compound & space group & case & functional & remark & result & observed \\
\hline
hexagonal HfCd2 & P63/mmc & -1% equibiaxial strain in (0001) & PET-MAD-S 1.6 (machine-learned potential) & - & strain energy Es 2.875 meV atom⁻¹; mean in-plane stress σ∥ (positive = tensile) -2.310 GPa & - \\
InGa2As3 & I-4m2 & +2.4% biaxial strain in the (001) plane & PET-OMAD-S (machine-learned potential) & - & strain energy Es 7.009 meV atom⁻¹; mean in-plane stress σ∥ (positive = tensile) 1.887 GPa & - \\
monoclinic FePdAs2Se2 & P21 & pressure: 10 GPa & PBE0 & - & calculated electronic band gap 1.76 eV & - \\
monoclinic WMoGe2Si2 & Cm & +1.2% equibiaxial strain in (010) & r2SCAN & - & longest Si–X distance (X = first-shell neighbor) 2.782 angstrom; lattice strain perpendicular to the (010) planes -0.580 % & - \\
Ta3Ru2 & P4/mmm & - & PBEsol & - & a-axis length 3.185 angstrom; unit-cell parameter c 15.68 angstrom; ρ_calc 15.56 g/cm3; average nearest-neighbor distance ⟨dNN⟩ 2.736 angstrom; minimum first-shell distance around Ta 2.713 angstrom; longest Ta–X distance (X = first-shell neighbor) 3.287 angstrom & - \\
orthorhombic NbV2Si6 & C222 & - & r2SCAN+rVV10 & - & calculated electronic band gap 0.00 eV & - \\
trigonal BaGaGeH & P3m1 & - & r2SCAN & - & lowest optical phonon frequency at Γ (imaginary shown as negative) 101.3 cm⁻¹ & - \\
trigonal CoAgCuPd & P3m1 & +2.4% equibiaxial strain in (0001) & PBE & - & electronic density of states near the Fermi level (within about 0.4 eV) 0.812 states/eV per atom; spin polarisation in the vicinity of the Fermi level -59.75 %; largest atomic spin magnetic moment 1.864 μB & - \\
tetragonal AuIn & P4/mmm & [001] axis strained uniaxially by +3% & PBEsol & doubtful & average vF 12.10 10⁵ m/s & - \\
stishovite (SiO2) & P42/mnm & - & PET-MAD-S 1.6 (machine-learned potential) & - & cell volume per atom 7.8 Å³/atom & volume 7.75 Å³/atom (diffraction) \\
orthorhombic Ge2SSe & Pmn21 & +3.6% shear deformation between [100] and [001] & GW (G0W0 from PBE) & - & calculated electronic band gap 1.26 eV & unstrained Ge2SSe (alloy, Pnma): band gap 1.28 eV (optical absorption) \\
corundum-type Rh2O3 & - & (10-10) plane strained biaxially by +1.5%, remaining dimensions unchanged & MACE-MPA-0+D3(BJ) (machine-learned potential) & - & strain energy Es 7.092 meV atom⁻¹; mean in-plane stress σ∥ (positive = tensile) 6.788 GPa & - \\
breithauptite (NiSb) & P63/mmc & - & PBE & - & a-axis length 3.971 angstrom; unit-cell parameter c 5.163 angstrom; ρ_calc 8.501 g/cm3; average nearest-neighbor distance ⟨dNN⟩ 2.606 angstrom & a = 3.94, c = 5.14 Å (NiAs type), density 8.23 g/cm³ (hexagonal) \\
AuAgZn2 & Fm-3m & - & PBE & - & bulk modulus 106 GPa & - \\
o-HfO2 & Pca21 & - & PBE & doubtful: it includes the strain energy of another functional's geometry & ΔHf -3.42 eV per atom & HfO2 (P21/c): formation enthalpy -1145 kJ/mol (298 K, Barin thermochemical tables) \\
GeSb2Se4 & - & sheet & revTPSS & doubtful & ionization energy 5.49 eV & - \\
tetragonal HfNbC2 & P4/mmm & -0.8% equibiaxial strain in (100) & PET-MAD-S 1.6 (machine-learned potential) & - & strain energy Es 2.599 meV atom⁻¹; mean in-plane stress σ∥ (positive = tensile) -4.508 GPa & - \\
ScBiAl2O6 & R32 & - & PBEsol & - & me* 0.47 m_0 & - \\
trigonal In4Se3S & P3m1 & - & r2SCAN+D3(BJ) & - & lowest optical phonon frequency at Γ (imaginary shown as negative) 17.73 cm⁻¹ & - \\
3C-SiC & - & - & HSE06@PBE & - & calculated direct band gap 5.771 eV & smallest direct gap 6.0 eV (cubic, 300 K) \\
wurtzite CdS & P63mc & pressure: 1 GPa & PBE & without LO-TO splitting & highest-frequency Γ mode without LO–TO splitting 289 cm⁻¹ & CdS (F-43m): highest zone-centre phonon 246 cm⁻¹ (film, 4.1 nm, 100 K, in situ resonant Raman) \\
monoclinic Al2Te3 & Cc & - & PBEsol & - & calculated electronic band gap 1.24 eV & Al2Te3 (phase not stated): band gap 2.4 eV \\
orthorhombic FePI & Pmn21 & [010] axis strained uniaxially by +1% & revPBE & - & lowest optical phonon frequency at Γ (imaginary shown as negative) 95.73 cm⁻¹ & - \\
tetragonal LiMnNbO4 & P4322 & - & PBEsol+U & - & largest atomic spin magnetic moment 4.593 μB & - \\